Simulation summary

According to r²SCAN, La3In2Ga (space group No. 164) has a volume of 29.6 Å³/atom.

According to AM05, Cu (space group No. 225) (+1% uniaxial strain along [001]) has a volume of 11.3 Å³/atom. Experiment gives unstrained Cu (Fm-3m) a volume of 11.81 Å³/atom (diffraction).